1. MnP-type IrSi, (010) surface, 4.9 Å film: HSE06 density of states within about 0.2 eV of the Fermi level 0.267 states/eV per atom
2. tetragonal indium tin sulfide (In2SnS) (space group I-42d), substitutional arsenic impurity at the tin site, 1 in 8: r2SCAN+D3(BJ)+SOC (remark: doubtful: it includes the strain energy of another functional's geometry) substitution energy -0.2 eV
3. monoclinic Y3Zn2Ga intermetallic (space group C2/m): r2SCAN+SOC density of states within about 0.4 eV of the Fermi level 0.665 states/eV per atom
4. tetragonal silver copper indium telluride (AgCuIn2Te4) (space group I-42m), (100) surface, 15.8 Å film: LDA electron affinity 5.0 eV
5. cubic yttrium iron fluoride (YFeF6) (space group Fm-3m), (001) surface, 8.2 Å film: HISS magnetic moment 0.6 μB/atom
6. BaTa2O6 (space group P-31m), (10-11) surface, 10.7 Å film: AM05 electron affinity 2.4 eV
7. Y4Ge2N (space group I4/mmm), Sn substituting for Ge, 1 in 10: r2SCAN lattice constant a 4.585 Å, lattice constant c 15.36 Å, mean distance from the doped site to its 9 nearest neighbours 3.237 Å, change in volume per atom 1.011 %
8. MnFe3Co2 (space group Cmmm): HSE06 (remark: doubtful: it includes the strain energy of another functional's geometry) formation energy -0.2 eV/atom
9. ordered Rb0.2K0.8F, (110) film, about 11 Å thick ({321} on the underlying cubic axes): HSE06 electron affinity 0.8 eV
10. NbW, (111) film, about 7 Å thick, with Ta for the outermost Nb: PBEsol mean distance to the nearest neighbour 2.657 Å, height between the outermost atoms 6.150 Å, distance from a replaced site to the nearest atom of the rest of the film 2.637 Å
11. tetragonal Co3GaAl2 intermetallic (space group P4/mmm), (110) surface, 8.0 Å film: PBEsol work function 5.0 eV
12. orthorhombic La2AgCu intermetallic (space group Pmn2_1), (100) surface, 4.7 Å film: PBEsol surface energy 1.0 J/m2
13. monoclinic indium gallium aluminum nitride (InGaAlN3) (space group Cc), substitutional mercury impurity at the indium site, 1 in 6: r2SCAN+D4 (remark: doubtful) theoretical gap between filled and empty levels 0.149 eV
14. CuAl2-type Ta2Ni: PBEsol volume 15 Å³/atom [experiment: volume = 15.55 Å³/atom (diffraction)]
15. Ta4GaAlC2 (space group P-6m2), (11-20) surface, 6.2 Å film: HSE06 (remark: doubtful: it includes the strain energy of another functional's geometry) surface energy 2.9 J/m2
16. monoclinic In2GeSiO7 (space group Cm), substitutional cadmium impurity at the indium site, 1 in 6: PBEsol substitution energy 3.1 eV
17. monoclinic Ag4TeSeS4 (space group Cm): r2SCAN formation energy 0.0 eV/atom
18. chalcopyrite ZnGeP2, substitutional cadmium impurity at the zinc site, 1 in 10: r2SCAN theoretical widest gap near the Fermi level 1.452 eV, theoretical gap between filled and empty levels 1.452 eV [experiment: undoped ZnGeP2 (I-42d): band gap = 2.2 eV]
19. tetragonal Rh2Pt3 intermetallic (space group I4/mmm), (110) surface, 3.9 Å film: r2SCAN theoretical band gap 0.0 eV
20. tetragonal calcium palladium gold silicide (Ca2Pd3AuSi4) (space group P-4m2), substitutional copper impurity at the gold site, 1 in 4: PET-OMat-S (machine-learned potential) substitution energy 0.3 eV
21. Rh3Ga intermetallic, (111) film, about 13 Å thick: PBEsol density of states within about 0.2 eV of the Fermi level 1.297 states/eV per atom
22. Al3PAs2 (space group I-4m2), neutral H interstitial, 30-atom cell: HSE06 (remark: doubtful: a hybrid seldom loses a moment, so this one has probably kept a false state from its start) theoretical widest gap near the Fermi level 1.592 eV, theoretical gap between filled and empty levels 0.000 eV, net spin moment of the cell 0.000 μB, largest spin moment on one atom 0.000 μB
23. orthorhombic Nb3W5Mo8 intermetallic (space group Cmmm): PBEsol density of states within about 0.4 eV of the Fermi level 0.514 states/eV per atom, shear modulus (Hill average) 121.9 GPa, Young's modulus (Hill average) 318.3 GPa, Poisson's ratio (Hill average) 0.306
24. CaZnIn (space group P-62m): PBEsol density of states within about 0.2 eV of the Fermi level 0.574 states/eV per atom